Computed values

Q: What does DFT (PBE) give for MgHfSi2O7 (C2)?
A: The d_min(Hf–first shell) is 2.041 angstrom and the longest Hf bond length in the first coordination shell is 2.141 angstrom.

Task: estimate the revPBE result for ScGaO3 (R32).
Answer: calculated smallest valence-to-conduction band gap at the same k-point 3.532 eV

Q: What does DFT (PBEsol) give for TaSbO5 (P2/m) (remark: without LO-TO splitting)?
A: The highest phonon wavenumber at q = 0 (without LO–TO splitting) is 876 cm-1.

Q: What does rigid-ion Morse (force field) give for cubic perovskite BTO?
A: The relative energy vs. the Amm2 polymorph is 0.00 meV/atom.

Q: What does DFT (r2SCAN) give for Na2LiS3 (Amm2) (-1% equibiaxial strain in (001))?
A: The CBM effective mass is 0.33 m0.

Q: What does DFT (PBEsol) give for Ta2Nb4AsP5 (Imm2) (+1.5% equibiaxial strain in (001))?
A: The strain energy per atom is 7.830 meV/atom and the mean biaxial stress (tension positive) is 5.471 GPa.

Task: estimate the revPBE+D3(BJ) result for ordered Cd0.75Zn0.25Se (Cm) (remark: doubtful: it includes the strain energy of another functional's geometry).
Answer: E_form -0.5 eV/atom

Q: What does HSE03 give for Ba2BiNbO6 (Amm2)?
A: The calculated smallest valence-to-conduction band gap at the same k-point is 1.275 eV.
Measurements on Ba2BiNbO6 (double perovskite, R-3) find a smallest direct gap of 3.24 eV (film, UV-vis transmission and reflection).

Task: estimate the PET-OMat-S (machine-learned potential) result for In5GaN6 (P3m1) (-3% equibiaxial strain in (0001)).
Answer: volume per atom 15 A^3/atom

Task: estimate the MACE-MPA-0+D3(BJ) (machine-learned potential) result for ordered Mg0.25Zn0.75O (R3m) (uniaxially strained by -3% along [1-100]).
Answer: volume per atom 12 A^3/atom

Task: estimate the rev-vdW-DF2 result for CuCd4As3 (P-6m2) (at 6 GPa).
Answer: average DOS within approximately ±0.2 eV of the Fermi level 0.349 states/eV per atom

Q: What does GW (G0W0@PBE) give for α-bismuth fluoride?
A: The calculated energy band gap is 5.7 eV.

Task: estimate the DFT (r2SCAN) result for BaGa2ZrO6 (P4/mmm).
Answer: E_form -2.5 eV/atom

Task: estimate the DFT (PBEsol) result for BaZrIn6 (P4/mmm).
Answer: volume per atom 25 A^3/atom

Task: estimate the DFT (PBE) result for CaTiO2Se (P3m1).
Answer: unit cell dimension a 3.630 angstrom, c 6.634 angstrom, D_calc 4.363 g/cm^3 and average nearest-neighbor distance ⟨d_NN⟩ 2.164 angstrom

Task: estimate the DFT (PBEsol) result for Co2TlSe2 (I4/mmm).
Answer: volume per atom 19 A^3/atom
When it is measured, the volume is 19.73 Å³/atom (diffraction).